DFT results

Crystal  Space group  System  Functional  Remark  Result  measured
CoFePt2  I-4m2  -  DFT-HSE06  not the ground state  atomic volume 14.3 Å3/atom  -
AgNi2InSb  P3m1  on the lattice of CoNi2InSb  PBEsol+DMFT  -  calculated E_g 0.00 eV  -
3R-WS2  R3m  +3% biaxial strain in the (0001) plane  HSE06+D3(BJ)  -  calculated E_g 0.94 eV  unstrained WS2 (3R, R3m): optical gap 2.07 eV
V2HfWS8  Pmm2  on the lattice of V2TiWS8  rVV10  without LO-TO splitting  ω_max(Γ) 394 cm⁻¹  -
Zn3TiRh4  P4/mmm  -  vdW-DF  -  average DOS within approximately ±0.2 eV of the Fermi level 0.366 states/eV per atom  -
rock-salt PbSe  Fm-3m  +5.4% shear strain between [001] and [110]  optB88-vdW  -  strain energy per atom 4.528 meV atom⁻¹; stress in shear 0.901 GPa  -
CaPdRuSi2  I-4m2  -  DFT-HSE06  -  heat of formation -0.87 eV per atom  -
RbCdClBr2  P21/m  -0.75% biaxial strain in the (001) plane  HISS  -  calculated minimum direct band gap 4.909 eV  -
Fe6AlGaSi4  I4/mmm  -  DFT-PBEsol  -  polycrystalline longitudinal elastic wave velocity v_l 7.739 km s⁻¹; S-wave velocity of the polycrystalline material 4.427 km s⁻¹; θ_D^el 667.0 K  -
Li3NbO4  C2/m  -  MACE-MPA-0 (machine-learned potential)  -  atomic volume 9.8 Å3/atom  volume 9.39 Å³/atom (20 K, diffraction)
Pb2ZnSn3Se6  C2/m  -  MACE-MPA-0 (machine-learned potential)  -  heat of formation -0.46 eV per atom  -
Ca2AuO2Br  R-3m  -  DFT-HSE06  -  lowest q = 0 optical phonon frequency ν_opt (minus sign if imaginary) 68.55 cm⁻¹  -
InAl3Sb4  Pmm2  -0.8% uniaxial strain along [100]  DFT-r2SCAN  -  largest Al–ligand distance in the first coordination shell 2.692 Å; mean lateral strain ε_lat 0.200 %  -
SeO3  R-3c  -  DFT-r2SCAN  -  highest zone-center phonon frequency of the computed cell 737.2 cm⁻¹  -
MoWSi4  Cmmm  -  PET-MAD-S 1.6 (machine-learned potential)  -  atomic volume 13.3 Å3/atom  -
TiTa2W3  P2/m  -  DFT-PBEsol  -  heat of formation -0.05 eV per atom  -
antiperovskite Mn4N  Pm-3m  at 12 GPa  HSE03  -  atomic volume 12.3 Å3/atom  Mn4N (Pm-3m) at ambient pressure: volume 11.57 Å³/atom (diffraction)
orthorhombic SrZrO3  Pnma  +1% biaxial strain in the (001) plane  PET-OMat-S (machine-learned potential)  -  atomic volume 14.3 Å3/atom  unstrained SrZrO3 (Pnma): volume 13.79 Å³/atom (diffraction)
FrLuS2  P63/mmc  -  DFT-r2SCAN  -  static dielectric constant 12.0  -
FeB2  R-3m  -  DFT-PBEsol  -  atomic volume 7.4 Å3/atom  FeB2 (P6/mmm): volume 8.12 Å³/atom (diffraction)
Zr3MoIn2C2  P3m1  -  DFT-r2SCAN  -  atomic volume 17.3 Å3/atom  -
TeSe2  C2  -  DFT (LDA)  doubtful: it relaxed to a cell whose proportions differ from the given one's by over 8%; without LO-TO splitting  ω_max(Γ) 169 cm⁻¹  -
gamma-CuTi-type TiAg  -  -  DFT-PBEsol  -  direction-averaged Drude plasma frequency 4.295 eV; Drude ħω_p (ab-plane component) 4.657 eV; Drude plasma frequency for light polarized along c 3.460 eV; orientation-averaged ρλ product 17.58 10⁻¹⁶ Ω m²; resistivity–mean free path product in the basal plane 16.55 10⁻¹⁶ Ω m²; ρλ along the c-axis 20.09 10⁻¹⁶ Ω m²  -
TiNbCu2Si4  P4mm  -  DFT-PBEsol  -  heat of formation -0.54 eV per atom  -